First-principles data

* TiZrS2Se2 [P3m1]: optB86b-vdW calculated band gap 0.00 eV
* ordered GaSb0.25As0.75 [I-42m]: RPBE (remark: doubtful: the gap is so narrow that the bands may be crossed or inverted) calculated smallest direct gap 0.078 eV; vs experiment: GaSb0.25As0.75 (alloy, F-43m): band gap = 1.08 eV (film, 300 K, photoemission)
* ScCu2InO4 [P-3m1]: PBE calculated band gap 0.63 eV
* moissanite-6H (silicon carbide), initially P63mc: PBEsol lowest optical phonon at the zone centre (negative if imaginary) 139.7 cm⁻¹, mean electronic relative permittivity 7.196; vs experiment: electronic permittivity = 6.52 (6H)
* Ba3Ti2SnO9 [Cmmm], uniaxially strained by +2.4% along [100], zero transverse strain: r2SCAN mean distance to the nearest neighbour 2.167 Å, shortest distance from Ba to its first shell of neighbours 2.772 Å, longest distance from Ba to its first shell of neighbours 2.923 Å
* ordered W0.75Mo0.25S2 [Pmm2], (010) in-plane biaxial strain of -0.5%: HSE06@PBE calculated smallest direct gap 1.919 eV; vs experiment: W0.75Mo0.25S2 (alloy, P63/mmc): optical gap = 1.9 eV (1 layer, reflectance contrast at room temperature)
* cubic BTO [Pm-3m]: LDA (remark: doubtful: the differences between the cells may be largely numerical noise or rounding) electron effective mass 0.53 electron masses; vs experiment: BaTiO3 (P4mm): electron mass = 6.5 m_e
* ScGeBi3S7 [P3m1]: rev-vdW-DF2 hole mass (harmonic mean over directions) 0.696 m_e
* Fe3Pt2Ni3 [P4mm]: EAM (force field) volume 11.6 Å³ per atom
* CdZnNCl [P3m1]: PET-OMat-S+D3(BJ) (machine-learned potential) formation energy -0.20 eV per atom
* TiW [Cmmm]: PET-MAD-S 1.6 (machine-learned potential) volume 16.1 Å³ per atom
* ordered In0.5Al0.5N [P3m1], (10-10) in-plane biaxial strain of -1%: HSE06@PBE calculated smallest direct gap 2.103 eV; vs experiment: In0.5Al0.5N (alloy, wurtzite, P63mc): optical gap = 2.56 eV (film, sputtered on sapphire, degenerate n-type 10^20-10^21 cm-3, Burstein-Moss shifted)
* SrCu2Ga [R-3m]: PET-OMat-S (machine-learned potential) volume 21.2 Å³ per atom; vs experiment: volume = 20.96 Å³/atom (diffraction)
* ordered Ta0.5Nb0.5O2 [Cmmm]: LDA (remark: doubtful: it includes the strain energy of another functional's geometry) formation energy -2.96 eV per atom
* BiSbSe2Te [R3m], (0001) in-plane biaxial strain of -1.5%: LDA (VWN) calculated smallest direct gap 0.308 eV; vs experiment: unstrained BiSbSe2Te (alloy, R-3m): band gap = 0.26 eV (5 K, onset of infrared transmittance)
* ordered Si0.5Ge0.5 [Pmc2_1]: AM05 volume 21.5 Å³ per atom
* gold monobromide (AuBr) [P4_2/ncm], uniaxial strain ∥ [100]: +1%: PBE+D3(BJ) energy relative to the unstrained cell 0.098 meV/atom, uniaxial stress, positive in tension 0.128 GPa
* GaSbSe2Te [R3m]: PBE+D3(BJ) volume 25.4 Å³ per atom
* W2Se3Te [P3m1], +2% biaxial strain in the (0001) plane, other dimensions held: PBE+D3(BJ) electron effective mass 0.46 electron masses
* ordered In0.75Ga0.25Se, free-standing 2D crystal, in-plane uniaxial ε = +4.8%, ⊥ shortest lattice translation: MS2 (remark: doubtful) hole mass (harmonic mean over directions) 2.348 m_e
* Co2OF3 [Imma]: r2SCAN largest spin moment on one atom 2.980 μB
* ordered InP0.5Sb0.5 [R-3m]: PBEsol volume 24.2 Å³ per atom
* CdMnHf2O6 [Pmc2_1]: PBE+U volume 12.4 Å³ per atom
* Cd5ZnS3Se3 [P3m1]: revPBE calculated smallest direct gap 0.742 eV
* ZrNbCN [P4/mmm]: PBEsol elastic Debye temperature 728.4 K
* BeZnS2 [P3m1]: PBE bulk modulus 78 GPa
* MoNbS3Se [Pm]: rVV10 volume 19.8 Å³ per atom
* LaTiAl4 [P6/mmm], uniaxial strain ∥ [11-20]: +4.5%: PET-MAD-S 1.6 (machine-learned potential) lowest optical phonon at the zone centre (negative if imaginary) 110.3 cm⁻¹
* TaMoC2 [P4/mmm]: PBEsol volume 10.5 Å³ per atom
* InGa2As2Sb [Imm2], +1% biaxial strain in the (001) plane: PBEsol lattice constant a 4.232 Å, lattice constant b 12.79 Å, lattice constant c 5.885 Å, density 5.483 g/cm³, mean distance to the nearest neighbour 2.523 Å, shortest distance from Sb to its first shell of neighbours 2.648 Å
* Mg3CTe [Pm-3m], (001) in-plane biaxial strain of +2.4%: PBEsol volume 18.3 Å³ per atom
* Ca2FeSbO6 [P2_1/m]: r2SCAN largest spin moment on one atom 4.080 μB